r²SCAN gives LaPtSi (space group No. 109) (-1.5% biaxial strain in (001), no Poisson relaxation) a density of states within about 0.2 eV of the Fermi level of 0.579 states/eV per atom, an energy relative to the unstrained cell of 7.858 meV/atom and a mean in-plane stress, positive in tension of -3.869 GPa.
evGW0@r²SCAN gives Cs2KCo3Se6 (space group No. 12) ((100) in-plane biaxial strain of -2.4%) a theoretical band gap of 1.64 eV.
r²SCAN gives GaBP2 (space group No. 156) an electron effective mass of 0.31 m_e.
OFR2 predicts that Sr3YAl8 (space group P3m1) (on the lattice of Ca3YAl8) has a density of states within about 0.4 eV of the Fermi level of 0.523 states/eV per atom.
r²SCAN gives NiSnO3 (space group No. 148) (-0.75% uniaxial deformation along [11-20]) a largest spin moment on one atom of 1.691 μB, an energy relative to the unstrained cell of 0.441 meV/atom and a uniaxial stress, positive in tension of -1.690 GPa.
r²SCAN gives YNiSiN (space group No. 129) a formation energy of -1.25 eV/atom.
Stillinger-Weber (force field) predicts that Cd5S3Se2 (space group I-4m2) (+2% uniaxial strain along [001]) has a volume of 26.2 Å³/atom.
r²SCAN predicts that Hf2Pd3Pt3 (space group No. 69) has a density of states within about 0.4 eV of the Fermi level of 0.249 states/eV per atom, a highest zone-centre vibration of the computed cell of 213.7 cm⁻¹ and an energy of mixing from HfPd3 and HfPt3 in the Pm-3m structure of -28.95 meV/atom.
GGA-PBEsol gives Ba2TiMnSe6 (space group No. 164) ((0001) in-plane biaxial strain of +1.5%) (remark: not the ground state; without LO-TO splitting) a highest zone-center phonon of 292 cm-1.
LDA gives B2 LuZn (space group Pm-3m) a density of states within about 0.4 eV of the Fermi level of 0.785 states/eV per atom.
LDA predicts that MnRuPtAl (space group No. 216) has a density of states within about 0.2 eV of the Fermi level of 0.601 states/eV per atom, a mean Fermi velocity of 1.864 10⁵ m/s, a spin polarisation near the Fermi level of 94.82 % and a largest spin moment on one atom of 3.397 μB.
r²SCAN+D3(BJ) predicts that Ba5SrB2P2O6 (space group No. 187) has a mean electronic relative permittivity of 4.624, a long-wavelength refractive index (mean over directions) of 2.150 and a birefringence (extraordinary less ordinary index) of -0.057.
r²SCAN predicts that ordered In0.8Al0.2Sb (space group No. 119) (remark: without LO-TO splitting) has a highest zone-center phonon of 306 cm-1.
MACE-MPA-0 (machine-learned potential) gives Rb2NaTcO4 (space group No. 82) a bulk modulus of 33 GPa.
In experiments on ZnAl2Se4 (I-4), the volume is 23.58 Å³/atom (diffraction). LDA gives ZnAl2Se4 (space group No. 121) a volume of 22.8 Å³/atom.
GGA-PBEsol predicts that ordered In0.25Al0.75N (space group No. 6) ((010) in-plane biaxial strain of +1%) has an energy relative to the unstrained cell of 2.586 meV/atom and a mean in-plane stress, positive in tension of 3.625 GPa.